First-principles data

compound; symmetry; measured; theory; remark; result
NdBrF2; R-3m; -; HSE06; 4f levels left out; calculated lowest direct bandgap 6.24 eV
LiGaO2; No. 33; band gap = 5.2 eV, density = 4.19 g/cm³ (orthorhombic, class 2mm); HSE06; -; "calculated lowest direct bandgap 5.09 eV; crystallographic density Dx 4.18 g/cm³; energy above the convex hull of competing phases -100 meV atom⁻¹"
Te2Se; P63mc; -; HSE06; -; "calculated lowest direct bandgap 0.96 eV; bandgap calculated with spin–orbit coupling (SOC) 0.51 eV"
ordered ZnTe0.5S0.5; No. 160; ZnTe0.5S0.5 (alloy): band gap = 2.36 eV; HSE06+D3; -; "calculated lowest direct bandgap 1.31 eV; bandgap calculated with spin–orbit coupling (SOC) 1.01 eV; crystallographic density Dx 5.18 g/cm³; energy above the convex hull of competing phases 79 meV atom⁻¹"
CuHg2GaS4; No. 82; -; HSE06; -; calculated lowest direct bandgap 1.02 eV
ordered Ga0.2Al0.8Sb; No. 44; Ga0.2Al0.8Sb (alloy, F-43m): band gap = 1.49 eV (300 K, cast ingot, p-type 8.6e17 to 2.8e18 cm-3, optical); HSE06; -; "calculated lowest direct bandgap 1.81 eV; bandgap calculated with spin–orbit coupling (SOC) 1.35 eV; crystallographic density Dx 4.46 g/cm³; energy above the convex hull of competing phases 2 meV atom⁻¹"
Cu2CdSiS4; Pmn21; band gap = 2.45 eV (orthorhombic); HSE06; -; calculated lowest direct bandgap 2.38 eV
cubic Na3PSe4; -; -; HSE06; -; calculated lowest direct bandgap 2.01 eV
NdZnAsO; No. 129; band gap = 1.9 eV (optical); HSE06; 4f levels left out; calculated lowest direct bandgap 1.61 eV
SrBi2O6; No. 162; optical gap = 2.0 eV (diffuse reflectance); HSE06; -; "calculated lowest direct bandgap 2.95 eV; bandgap calculated with spin–orbit coupling (SOC) 2.84 eV"
KCuZrTe3; No. 62; -; HSE06; -; calculated lowest direct bandgap 0.64 eV
LiScS2; No. 166; -; HSE06; -; "calculated lowest direct bandgap 3.64 eV; crystallographic density Dx 2.71 g/cm³; energy above the convex hull of competing phases -79 meV atom⁻¹"
monoclinic Sm2MoO6; -; -; HSE06; 4f levels left out; "calculated lowest direct bandgap 3.69 eV; bandgap calculated with spin–orbit coupling (SOC) 3.67 eV"
scheelite GdVO4; -; -; HSE06; -; calculated lowest direct bandgap 4.48 eV
V2OF5; No. 1; -; HSE06; -; calculated lowest direct bandgap 2.72 eV
monoclinic Tb2O3; -; Tb2O3 (Ia-3): band gap = 3.8 eV (optical edge); HSE06; 4f levels left out; calculated lowest direct bandgap 5.68 eV